First-principles data

Crystal, Symmetry, System, Functional, Remark, Result, observed
orthorhombic Al₂InP₃(100) surface, "Cmc2₁, #36", thickness t = 17.9 Å, r2SCAN, -, ionization potential 5.9 eV, -
Nb2CrB2, P4/mbm, "neutral Nb vacancy, 30-atom cell, from the pure elements", PET-OMat-S (machine-learned potential), -, defect formation energy 5.5 eV, -
rhombohedral C₂SiTa(112̄0) surface, "R3m, #160", thickness t = 6.4 Å, PBE, -, surface energy 1.8 J/m², -
hexagonal AsKMg, "P6₃mc, #186", -, MACE-MPA-0 (machine-learned potential), -, energy of formation -0.5 eV per atom, -
fcc aluminum(110) surface, -, thickness t = 5.7 Å, WC, doubtful, density of states within about 0.2 eV of the Fermi level 0.260 states/eV per atom, -
cubic ruthenium (Ru), "Fm3̄m, #225", "(111) surface plane, thickness t = 13.0 Å", WC, -, density of states within about 0.2 eV of the Fermi level 1.259 states/eV per atom, -
trigonal ordered CuIn₀.₅Al₀.₅O₂, "P3̄m1, #164", -, PBE+D3, -, mean electron mass 0.55 electron masses, -
trigonal Cd₂Mg₃Te₆Zn, "P31m, #157", -, PBEsol+D3, doubtful: it includes the strain energy of another functional's geometry, energy of mixing from MgZnTe2 and MgCdTe2 in the P3m1 structure -4.089 meV/atom, -
CdSe, -, "(10-10) film, about 11 Å thick", BLYP, -, electron affinity 4.3 eV, -
hexagonal IrMn₃, "P6₃/mmc, #194", -, LDA, -, density of states within about 0.2 eV of the Fermi level 1.053 states/eV per atom, -
monoclinic AlCoNa₂O₄, "C2/m, #12", -, PBEsol, -, energy of formation -2.0 eV per atom, -
monoclinic S₃SeSnV, "Cm, #8", "free-standing 2D crystal, 1-layer-thick film", LDA, -, net moment 0.1 μB per atom, -
GaAlO3, Cm, -, PBE0@PBE, -, calculated widest gap near the Fermi level 5.725 eV; calculated gap between filled and empty levels 5.725 eV, "GaAlO3 (alloy, R-3c): band gap 6.45 eV (film, XPS energy-loss onset)"
orthorhombic zirconium silicon sulfide (ZrSiS), "Cmme, #67", "neutral v_Zr center, 24-atom supercell at +1.6% (110) epitaxial strain", PBEsol, -, mean outward shift of the defect site's first shell of neighbours 0.004 Å; largest shift of a host atom 0.122 Å, -
orthorhombic HfO₄V(010) surface, "Cmmm, #65", thickness t = 13.2 Å, PBEsol, -, work function 5.1 eV, -
vacancy-ordered double perovskite Cs2PbCl6, Fm-3m, "(111) surface, 18.8 Å film", RPBE+D3(BJ), -, electron affinity 5.4 eV, -